compound  space group  system  functional  remark  result  experimental value
ZrCl3  P63/mcm  +1.5% uniaxial strain along [1-100]  r2SCAN meta-GGA  doubtful  density of states within about 0.2 eV of the Fermi energy 0.278 states/eV per atom  -
GeSi2  Imma  -  PET-OMat-S (machine-learned potential)  -  lowest optical phonon frequency at Γ (imaginary shown as negative) 102.0 1/cm  -
matlockite (PbFCl)  P4/nmm  under biaxial strain of -0.75% in the (001) plane  DFT-LDA  -  V/N 19 Å3/atom  unstrained PbFCl (P4/nmm): volume = 20.40 Å³/atom (diffraction)
MnFePt6  P4/mmm  +3% biaxial strain in the (001) plane, other dimensions held  PET-OMat-S (machine-learned potential)  -  strain energy per atom 34.13 meV per atom; average in-plane normal stress (+ tensile, − compressive) 11.53 GPa  -
theta-Al2Cu  I4/mcm  -  DFT (PBE)  -  ρλ product along [001] 6.686 10⁻¹⁶ Ω m²  -
LaYbTi2O6  P4/mmm  -  DFT (PBE)  -  V/N 12 Å3/atom  -
CuGaSiO4  I212121  pressure: 3 GPa  TPSS  -  calculated smallest direct gap 0.541 eV  -
cadmium telluride CdTe  -  uniaxial strain ∥ [111]: -1%  DFT (PBE)  -  lowest optical phonon frequency at Γ (imaginary shown as negative) 130.9 1/cm  -
cesium bismuth rhenium oxide CsBiRe2O8  P-3m1  -  r2SCAN meta-GGA  -  calculated band gap 0.0 eV  -
lanthanum nickel oxide La2NiO4  Fmmm  applied [001]–[110] shear of +4.5%  r2SCAN meta-GGA  doubtful: the cell's symmetry or starting geometry may have kept it from a lower structure  distance from La to its farthest first-shell neighbor 2.839 Å  -
WTiS3Te  P3m1  -  DFT-LDA  -  magnetization M 0.0 μ_B/atom  -
zinc-blende MgTe  -  -  PET-OMat-S (machine-learned potential)  -  bulk modulus K 30 GPa  -
silver indium antimonide Ag2InSb  I4/mmm  pressure: 4 GPa  PET-OMat-S (machine-learned potential)  -  V/N 21 Å3/atom  -
SnZnO2  P3m1  on the lattice of HgZnO2  revPBE  -  calculated smallest direct gap 0.935 eV  -
SrTaNO2  Pmc21  -  r2SCAN+SOC  -  G_Hill 96.59 GPa; Young's modulus E in the Hill approximation 242.8 GPa; ΔE relative to C2/m -17.57 meV per atom; νH 0.257; longitudinal wave velocity of the polycrystalline aggregate 6.112 km s⁻¹  -
Bi3SbTe6  -  sheet, +1% biaxial strain in its plane  GLLB-SC  -  calculated band gap 1.5 eV  -
Y2GeTiO6  R32  -  PBEsol+U  -  hole effective mass mh* harmonically averaged over directions 2.305 mₑ  -
NiAgIn intermetallic  P63/mmc  -  PET-OMat-S (machine-learned potential)  -  V/N 17 Å3/atom  -
NaBiPb2O6  P4mm  -  SevenNet-0 (machine-learned potential)  -  lowest optical phonon frequency at Γ (imaginary shown as negative) -99.81 1/cm  -
ZrGeO4  P4/nbm  -  SevenNet-0 (machine-learned potential)  -  bulk modulus K 223 GPa  ZrGeO4 (I41/a): bulk modulus = 238 GPa (high-pressure angle-dispersive powder X-ray diffraction)
cesium lead iodide CsPbI3  I4/mcm  +3.6% [100] uniaxial strain, lateral dimensions fixed  DFT (PBEsol)  -  CBM effective mass 0.17 mₑ  -
BN  P-6m2  -  GFN1-xTB (tight binding)  -  bulk modulus K 125 GPa  BN (zinc blende, F-43m): bulk modulus = 400 GPa (Brillouin scattering)
Li2BiAsF12  P-1  -  DFT (PBEsol)  -  formation energy from the elements -2.2 eV/atom  -
scandium indium nitride Sc2InN3  P-3m1  under biaxial strain of -2.4% in the (0001) plane  DFT (PBE)  -  V/N 12 Å3/atom  -
cesium gold sulfide Cs4Au6S5  P31m  pressure: 0.5 GPa  PET-MAD-S 1.6 (machine-learned potential)  -  V/N 32 Å3/atom  Cs4Au6S5 (P31m) at ambient pressure: volume = 32.04 Å³/atom (diffraction)
magnesium vanadium niobium oxide Mg2V2Nb2O9  P-3c1  -  PBE+U  -  highest spin magnetic moment among all atomic sites 2.590 Bohr magnetons  -
PbTiO2S  P4/mmm  -  DFT (PBE)  -  C33 160.6 GPa; C44 37.25 GPa; νH 0.267; longitudinal wave velocity of the polycrystalline aggregate 5.482 km s⁻¹; transverse elastic wave velocity in the polycrystal 3.093 km s⁻¹; ΘD (elastic) 408.9 K  -
ZrSi5N8  Pm  -  GFN1-xTB (tight binding)  -  lowest optical phonon frequency at Γ (imaginary shown as negative) 64.77 1/cm  -
chalcopyrite MgSiN2  -  -  SevenNet-0 (machine-learned potential)  -  V/N 11 Å3/atom  -
ordered Ba0.5Sr0.5TiO3  P4/mmm  pressure: 3 GPa  DFT-LDA  -  calculated band gap 1.7 eV  Ba0.5Sr0.5TiO3 (alloy, Pm-3m): optical gap = 3.05 eV (film, spin-coated at 5500 rpm on Si(100), annealed 850 C, reflectance Tauc plot)
BaHg2Si2Se7  Pc  +1% biaxial strain in the (001) plane  PET-MAD-S 1.6 (machine-learned potential)  -  V/N 31 Å3/atom  -
AgS4Br  I41/a  -  PET-OMat-S (machine-learned potential)  doubtful: it relaxed to a cell whose proportions differ from the given one's by over 8%  V/N 27 Å3/atom  -